Formula & Symmetry & Case & Method & Remark & Result & expt. \\
\hline
CuNaS & P6$_3$/mmc, no. 194 & - & DFT-HSE06 & - & computed smallest direct gap 1.59 eV & - \\
BN & F-43m & temperature: 300 & Boltzmann equation in r²SCAN & - & average lattice thermal conductivity at 300 K (r2SCAN) 850 W m-1 K-1; lattice thermal conductivity along the least conductive direction at 300 K (BTE, r2SCAN) 850.32 W m-1 K-1; κ$_L$,max/κ$_L$,min at 300 K (r2SCAN, BTE) 1.00; ⟨Γ/ω⟩ (phonon BTE, r2SCAN, 300 K) 0.0 %; r2SCAN BTE coherent share of κ$_{lat}$ at 300 K 0.0 % & thermal conductivity = 760 W/(m K) (cubic, 300 K) \\
Ag$_2$Tl$_3$Te$_6$ & I4/mmm, no. 139 & - & r²SCAN+rVV10 & - & E$_{compound}$ − E$_{competing}$ phases 14 meV atom⁻¹; N(E$_F$) 0.40 per eV per atom & - \\
K2Zn3SiAs4 & C222 & - & r²SCAN with independent particles and r²SCAN's gap, where absorption reaches 1 per μm & - & photon energy at which the absorption coefficient reaches 1 μm⁻¹ 1.33 eV & - \\
KC$_2$N$_3$ & C2/c, no. 15 & - & HSE06+D3 & - & formation energy per atom -0.22 eV atom⁻¹ & - \\
Cd2As3I & Cc & - & a learned potential, which relaxed it where DFT didn't & - & relaxed volume (MLIP only) 29.23 Å³/atom; formation energy of the structure optimised solely with a machine-learnt potential -0.158 eV atom⁻¹; energy above the convex hull after relaxation with a machine-learned potential alone 120 meV atom⁻¹ & - \\
NbSbO$_4$ & C2/c, no. 15 & - & DFT-r2SCAN & - & V/N 13.8 Å³/atom & NbSbO4 (Pna21): volume = 13.47 Å³/atom (diffraction) \\
Sn$_2$KF$_5$ & P3, no. 143 & - & DFT-r2SCAN & without LO-TO splitting & highest Γ-point phonon frequency 523 cm-1 & - \\
alpha-cristobalite GeO$_2$ & P4$_1$2$_1$2, no. 92 & - & DFT-r2SCAN & - & magnetic moment 0.00 μB per atom & - \\
KBCl$_4$ & Pnma, no. 62 & - & DFT-r2SCAN & - & V/N 25.2 Å³/atom & - \\
Mg2SnS4 & I4/mmm & - & DFT (LDA) & - & V/N 19.4 Å³/atom & - \\
Nb$_6$B$_2$C & P$\bar{3}$1m, no. 162 & - & DFT-r2SCAN & - & crystal density 7.43 g/cm³; E$_{compound}$ − E$_{competing}$ phases 217 meV atom⁻¹; cohesive energy (E$_{coh}$) 6.89 eV atom⁻¹; N(E$_F$) 0.65 per eV per atom & - \\
Cs$_4$ZnSbCl$_3$ & Pmn2$_1$ & - & DFT-HSE06 & - & V/N 41.9 Å³/atom & - \\
anti-Ruddlesden–Popper Ba$_4$As$_2$O & - & - & an independent-particle absorption spectrum (r²SCAN, shifted to r²SCAN+rVV10's gap) & - & computed absorption onset offset E$_{onset}$ − E$_g$ 0.05 eV & - \\
ordered Na$_{0.5}$Li$_{0.5}$NbO$_3$ & Pc, no. 7 & - & DFT-r2SCAN & - & optical dielectric constant 4.78; lowest zone-centre optical mode frequency 96 cm-1; highest optical phonon frequency for q → 0 including the nonanalytic term 906 cm-1; mean wavenumber of the polar vibrational modes 184 cm-1 & - \\
ordered Na$_{1.5}$Li$_{0.5}$F & R$\bar{3}$m, no. 166 & - & r²SCAN+rVV10 & - & crystal density 1.84 g/cm³; E$_{compound}$ − E$_{competing}$ phases 175 meV atom⁻¹; cohesive energy (E$_{coh}$) 3.02 eV atom⁻¹; N(E$_F$) 0.13 per eV per atom & - \\